Simulation summary

Mg2Cd3Te5 (I-4m2)
functional: r2SCAN+D3(BJ)
volume: 34 Å³/atom

Ti3Co2Cu (P4/mmm), -1.5% biaxial strain in the (001) plane
functional: PBEsol
volume: 13 Å³/atom

Al2As2In3Sb3 (R3m)
functional: PET-OMat-S (machine-learned potential)
volume: 31 Å³/atom

zincblende CdS (F-43m)
functional: r2SCAN
volume: 25 Å³/atom
experimental value: volume = 24.81 Å³/atom (diffraction)

Ru2Cu (I4/mmm)
functional: HISS
volume: 13 Å³/atom

Cr3Ta4 (P6/mmm), uniaxially strained by +3.6% along [0001]
functional: BEEF-vdW
volume: 16 Å³/atom

BiCuO8W2 (P1), +1% biaxial strain parallel to (001)
functional: r2SCAN
volume: 13 Å³/atom
experimental value: unstrained BiCuO8W2 (P1): volume = 13.12 Å³/atom (diffraction)

NaO2Cl (C2/c)
functional: r2SCAN
volume: 15 Å³/atom

AlB3GaN5 (R3m), -0.75% biaxial strain parallel to (0001)
functional: SevenNet-l3i5 (machine-learned potential)
volume: 8 Å³/atom

AgHg3Mg2 (R-3m)
functional: HSE06
volume: 22 Å³/atom

Au2Mo3 (I4/mmm)
functional: HSE06
volume: 16 Å³/atom

F3RbV (Pm-3m)
functional: PET-OMat-S (machine-learned potential)
volume: 16 Å³/atom
experimental value: volume = 14.63 Å³/atom (diffraction)

Cs2SnCl4IBr (I4mm)
functional: LAK
volume: 35 Å³/atom

CrO2Sn (P63/mmc), +0.75% biaxial strain parallel to (11-20)
functional: HSE06
volume: 13 Å³/atom

Pb2Se3Sn4Te3 (C2/m)
functional: r2SCAN
volume: 31 Å³/atom

Co3Si2Zr (P6/mmm)
functional: BEEF-vdW
volume: 13 Å³/atom